Computed values

## PbSnF4 in R-3m
r2SCAN results
volume: 17 Å³ per atom

## rhombohedral Rb1 Sc1 Te2 in #166
r2SCAN, of the electrons alone, at long wavelengths results
birefringence: 0.549
refractive index: 2.640

## CaY3 in Pm-3m
r2SCAN+rVV10 results
remark: the magnetic order is undecided
largest atomic moment: 0.47 μB
magnetisation: 0.00 T
size of the spin polarisation at Fermi level: 0.0 %
lead of parallel spins over the best other order: -3.5 meV per magnetic atom

## rhombohedral Cr1 Hg3 O6 in #160, without spin polarization
r2SCAN+rVV10 results
density: 8.23 g/cm³
cohesive energy: 3.28 eV/atom

## orthorhombic Al1 Cl1 O1 in #29
r2SCAN+D4 results
remark: without LO-TO splitting
top optical phonon: 781 cm⁻¹

## AgAsSe2 in R-3m
PBE results
volume: 22 Å³ per atom
experimental value: volume = 22.54 Å³/atom (diffraction)

## hexagonal As3 Cs3 Ge1 Li2 in #189
DD-RSH-CAM with spin-orbit coupling results
theoretical band gap: 1.9 eV

## orthorhombic Ag1 Na1 Pd1 in #74
r2SCAN results
energy of formation: -0.2 eV per atom

## RbNa2Nb3O9 in Pmc21
r2SCAN results
electronic permittivity by r2SCAN: 4.85

## KTlTe3 in Imm2
r2SCAN results
net moment: 0.0 μB per atom

## GeI3F in R3m
r2SCAN+rVV10 results
remark: without LO-TO splitting
top optical phonon: 638 cm⁻¹

## tetragonal Dy2 In1 Tl5 in #139
PBEsol, Reuss's bound at 300 K results
Reuss bulk modulus at 300 K by PBEsol: 53.9 GPa

## trigonal Ge1 I1 La1 in #164
LDA results
volume: 30 Å³ per atom

## tetragonal As4 S4 in #121
r2SCAN+D4 results
net moment: 0.0 μB per atom

## trigonal Be1 P8 in #162
r2SCAN results
net moment: 0.0 μB per atom

## monoclinic Bi1 I1 O1 in #12, gap: HSE06, wavelength: 589, thickness: 500
an independent-particle absorption spectrum (r2SCAN+D4, shifted to HSE06's gap) results
theoretical height of the onset of absorption above the band gap: 0.31 eV
spread of the onset of absorption between polarisations: 0.58 eV
absorption coefficient at 589 nm: 0.00 per μm
limiting solar efficiency of a film 500 nm thick: 11.1 %
refractive index at 589 nm: 2.76
birefringence at 589 nm: 0.873